With r2SCAN, we obtain for KTlO₂ (P6₃/mmc) a static k value of 12.

With PBEsol, we obtain for Cu₂CdSiS₄ (Pmn2₁) (P = 2.5 GPa) (remark: doubtful) a static k value of 10.

With PBEsol, we obtain for KTlS (P3m1) a static k value of 10.

Calculations on Li₂MgZnAs₂ (P4̄m2) with PBEsol (remark: doubtful) yield a static k value of 31.

Calculations on K3Ta2AsO9 (P-3m1) with r2SCAN+D3(BJ)-ATM yield a static k value of 42.

Calculations on Ba2ZnWO6 (Fm-3m) with r2SCAN yield a static k value of 32. When it is measured, the static permittivity is 29.1 (ceramic, at 6.8 GHz, sintered at 1330 C).

With PBEsol, we obtain for Au2SbAsS4 (P1) (remark: doubtful) a static k value of 20.

Calculations on Cs₄Au₂PSb (Amm2) with r2SCAN yield a static k value of 13.

Calculations on scandium orthoarsenate (Cmmm) with PBEsol (remark: doubtful) yield a static k value of 19.

Calculations on Bi₂OSe₂ (Cmc2₁) with PBEsol (remark: doubtful) yield a static k value of 63.

With r2SCAN, we obtain for HfZrO4 (Pmn21) (+3% uniaxial strain along [100], other dimensions held) a static k value of 31. In the lab, Hf0.5Zr0.5O2 (ferroelectric orthorhombic, Pca21) shows a static permittivity of 40 (film, 10 nm, C-V measurement).

Calculations on Fr₂Rb₆Te₃Se (Fmm2) with r2SCAN yield a static k value of 6.